Simulation summary

GaCr3Se5 (C2/m)
functional: r²SCAN
electron effective mass: 2.70 m_e

CuNb$_{13}$O$_{33}$ (C2/m)
functional: HSE
computed least direct gap: 2.38 eV
computed band gap with spin-orbit coupling: 1.94 eV

Ca$_2$Mn$_3$O$_8$ (C2/m)
functional: HSE
sizes of the largest moments within atomic spheres (Mn): 2.65 μB
experimental value: ordered moment 2 μB (for Mn, 4 K, neutron powder diffraction)

Sm$_3$InS$_6$ (Pnnm)
functional: r²SCAN
hole mass (along b): 0.99 m_e
hole mass (along c): 2.2 m_e
hole mass (along a): 2.5 m_e